Experiment gives AgAuTe4 (P2/c) a band gap of 0 eV (metallic, no gap). When sylvanite AgAuTe4 is calculated with GGA-PBEsol, the theoretical electronic band gap is 0.00 eV. When Cs2CdGe3S8 (P212121) is measured, the band gap is 3.38 eV (orthorhombic). When Cs2CdGe3S8 [P212121] is calculated with HSE, the theoretical electronic band gap is 3.59 eV. In experiments on CsSc(SeO3)2 (Pnma), the optical gap is 5.2 eV (298 K, UV-vis diffuse reflectance). When CsSc(SeO3)2 [Pnma] (single point on the r2SCAN geometry) is calculated with G₀W₀@r²SCAN, the theoretical electronic band gap is 7.19 eV. Experimentally, ZnS (P63mc) has a band gap of 3.91 eV (2H, 2 K, gap at Gamma). When 2H-ZnS (single point on the r2SCAN geometry) is calculated with PBE0, the theoretical electronic band gap is 4.11 eV. When Ba2HgS5 [Pnma] (on the r2SCAN+rVV10 structure) is calculated with r²SCAN0, the theoretical electronic band gap is 3.54 eV. As measured, CaZn2N2 (P-3m1) has a band gap of 1.98 eV (trigonal, isostructural to CaMg2N2, ceramic, 10 K, photoluminescence). When CaZn2N2 [P-3m1] (single point on the r2SCAN geometry) is calculated with B3LYP, the theoretical electronic band gap is 2.33 eV. When GdAlO3 (Pnma) is measured, the optical gap is 7.08 eV (host exciton energy). We ran BLYP on GdAlO3 perovskite [Pnma] and found that its theoretical electronic band gap is 3.21 eV. We ran B3LYP on Mn2Al3Si3O11(OH)3 [P2_1/m] and found that its theoretical electronic band gap is 5.42 eV. As measured, TlS (I4/mcm) has a band gap of 0.9 eV. When tetragonal TlS [I4/mcm] (structure relaxed with r2SCAN+rVV10) is calculated with LC-ωPBE, the theoretical electronic band gap is 5.43 eV. When cubic spinel CdIn2O4 (single point on the r2SCAN geometry) is calculated with HSE06 with spin-orbit coupling, the theoretical electronic band gap is 2.52 eV. As measured, CsSmGeSe4 (P212121) has a band gap of 2.2 eV (orthorhombic). When CsSmGeSe4 [P212121] (on the r2SCAN+rVV10 structure) is calculated with DD-RSH-CAM (remark: 4f levels left out), the theoretical electronic band gap is 3.18 eV. When Eu9MgB20O41S2 [P63/m] is calculated with r²SCAN+rVV10, the theoretical electronic band gap is 0.00 eV. We ran HISS on RbAg2SbS4 [P3_221] (structure relaxed with r2SCAN+rVV10) and found that its theoretical electronic band gap is 2.24 eV. We ran LC-ωPBE on Ba3P3O10Cl [Pca2_1] (single point on the r2SCAN geometry) and found that its theoretical electronic band gap is 12.57 eV. When CsSCN [Pnma] is calculated with r²SCAN0, the theoretical electronic band gap is 6.53 eV. When GdCd4O(BO3)3 [Cm] is calculated with rVV10, the theoretical electronic band gap is 1.81 eV. In the lab, Cs2Hg6S7 (P42nm) shows a band gap of 1.61 eV. We ran HSE on Cs2Hg6S7 [P4_2nm] (structure relaxed with r2SCAN+rVV10) and found that its theoretical electronic band gap is 1.55 eV. As measured, V2O3 (phase not stated) has a band gap of 0.66 eV (70 K). When corundum-type V2O3 is calculated with r²SCANh, the theoretical electronic band gap is 1.40 eV. When orthorhombic La4Ni3O10 [Cmce] is calculated with HSE, the theoretical electronic band gap is 0.00 eV. We ran PBE0 on Cs2Sb [Pnma] and found that its theoretical electronic band gap is 1.34 eV. In experiments on Gd4GaSbS9 (Aea2), the band gap is 2.41 eV (orthorhombic). We ran LAK on Gd4GaSbS9 [Aea2] (single point on the r2SCAN geometry) and found that its theoretical electronic band gap is 2.80 eV. Experimentally, Cs2Hg3S4 (Ibam) has a band gap of 2.81 eV (direct). We ran r²SCANh on Cs2Hg3S4 [Ibam] and found that its theoretical electronic band gap is 2.88 eV. We ran B3LYP on hexagonal YAlO3 [P6_3/mmc] and found that its theoretical electronic band gap is 5.72 eV. We ran G₀W₀@r²SCAN+U with spin-orbit coupling on α-MnS [Fm-3m] (on the r2SCAN structure) and found that its theoretical electronic band gap is 3.56 eV.